Formula; Space group; Case; Functional; Remark; Result; lab value
B6P; R-3m; at p = 1.5 GPa; PBE; -; V/N 8.7 Å3/atom; -
TeMoO6; P4mm; on the lattice of WMoO6; PET-OMAD-S (machine-learned potential); without LO-TO splitting; ω_max(Γ) 1006 cm^-1; -
CuAu-ordered InGaP2; -; +3% (001) biaxial strain; PBE; doubtful; average high-frequency dielectric constant 12.56; -
rutile TiO2; P42/mnm; +1.5% biaxial strain in the (110) plane; LDA; -; "cell length a 4.576 Å; unit-cell parameter c 2.967 Å; mass density 4.270 g/cm^3; average distance from each atom to its closest neighbor 1.948 Å; shortest O–X distance (X in the first shell) 1.939 Å; maximum first-shell O–neighbour separation r_max 1.992 Å"; "unstrained TiO2 (P42/mnm): a = 4.59, c = 2.96 Å (powder, X-ray diffraction); unstrained TiO2 (rutile, P42/mnm): density 4.17 g/cm³ (given as specific gravity)"
KSrNbSbO6; F-43m; -; PBEsol; -; density of states within about 0.2 eV of the Fermi energy 0.163 states/eV per atom; -
CdZn3O4; Cm; -; SevenNet-l3i5 (machine-learned potential); -; compression modulus 119 GPa; -
Sn2GeSi; Pmm2; -0.75% (100) biaxial strain; rSCAN; -; density of states within about 0.2 eV of the Fermi energy 0.038 states/eV per atom; -
CsBiRe2O8; P-3m1; -1.5% (0001) biaxial strain; LDA; -; calculated energy gap 0.00 eV; -
Fe4C; Pm-3m; with the lattice vectors of Fe4N; LDA; doubtful; "density of states within about 0.2 eV of the Fermi energy 1.405 states/eV per atom; degree of spin polarisation around EF 59.16 %"; -
Ni; -; -; PBE; -; V/N 10.8 Å3/atom; volume 10.94 Å³/atom (293 K, diffraction)
Ca3PAs; Pmm2; -; r2SCAN+D3(BJ); -; V/N 31.8 Å3/atom; -
rock-salt ZnTe; Fm-3m; -; PBEsol; without LO-TO splitting; ω_max(Γ) 102 cm^-1; ZnTe (F-43m): highest zone-centre phonon 176.8 cm⁻¹ (inelastic neutron scattering at room temperature)
MgCdZn2O4; R3m; -; PBE; -; formation energy -1.60 eV/atom; -
ZrCuPb2; P4/nmm; -; revTPSS; -; calculated energy gap 0.00 eV; -
InAl5N6; P3m1; at 20 GPa; PBEsol; -; static k value 8.6; -
Si3GeSn2; Imm2; +1% (001) biaxial strain; r2SCAN; doubtful; density of states within about 0.2 eV of the Fermi energy 0.035 states/eV per atom; -